Computed values

crystal  space group  system  lab value  method  remark  result
rhombohedral La₆IrCo  #148  (101̄0) slab, 5.9 Å thick layer  -  PBEsol  -  work function φ 2.7 eV
rhombohedral HfZr₂MoC₄  #160  -  -  MACE-MPA-0 (machine-learned potential)  -  average volume per atom 12 Å³ per atom
HgTe  P3221  Fe substituting for Hg, 1 in 12  -  PBEsol+SOC  -  total spin magnetic moment of the cell 3.986 μB; maximum site-projected spin moment 3.229 μB; largest single-atom μ_orb (magnitude) 0.190 μB
tetragonal Sc₄MoAl₃  #139  -  -  PET-MAD-S 1.6 (machine-learned potential)  -  elastic tensor component C44 79.82 GPa; Poisson's ratio (Voigt–Reuss–Hill average) 0.246
paramelaconite (Cu₄O₃)  -  -  ordered moment 0.46 μB (single crystal, for Cu, single-crystal neutron diffraction)  SOGGA  -  electronic DOS in a window of about ±0.4 eV centered on the Fermi energy 0.452 states/eV per atom; spin polarisation of the electronic states near the Fermi level 4.35 %; maximum site-projected spin moment 0.251 μB
trigonal TaMoSi₂C₄  #156  W_Mo defect, 1 out of 4  -  HSE06  -  substitutional energy -0.1 eV
BaSrCl4  R-3m  (11-20) surface, 10.0 Å film  -  PBEsol+D3(BJ)  -  EA 1.6 eV
tetragonal SrMn₂C₂  #139  (100) slab, 3.5 Å thick layer  -  PBEsol  -  magnetic moment 0.5 μ_B/atom
cubic Li₄HfTi₃Rh₄Pb₄  #215  -  -  HSE06  -  median energy of optical excitations 3.434 eV; mixing enthalpy with respect to F4̄3m LiHfRhPb and F4̄3m LiTiRhPb 2.665 meV per atom
hexagonal UFe₃B₂  #191  neutral Va_Fe defect, 36-atom supercell, referenced to the pure elements  -  r²SCAN  doubtful: it includes the strain energy of another functional's geometry  energy of formation 1.9 eV
Sn2Ge3SeTe4  Imm2  (100) surface, 4.2 Å film  -  r²SCAN  -  mean nearest-neighbor separation 2.781 Å; z_max − z_min of the slab's atomic positions 2.237 Å; minimum distance between any two atoms 2.600 Å
orthorhombic Mg₈Au₃Bi₂  #65  (010) slab, 7.3 Å thick layer  -  PBEsol  -  electronic DOS in a window of about ±0.2 eV centered on the Fermi energy 0.479 states/eV per atom
PdAu4Ag4  I4/mmm  (001) surface, 8.0 Å film  -  HSEsol  -  work function φ 4.7 eV
tetragonal NdRu₂Ge₂  #139  (100) slab, 6.3 Å thick layer  -  TASK  -  electronic DOS in a window of about ±0.2 eV centered on the Fermi energy 0.608 states/eV per atom
monoclinic Sr₂ZnGeN  #11  -  -  PBEsol  without LO-TO splitting  maximum zone-center phonon frequency (no LO-TO splitting) 567 cm^-1
cubic AlVO₄  #216  Cd_Al defect, 1 out of 8  -  r²SCAN  doubtful  substitutional energy 7.4 eV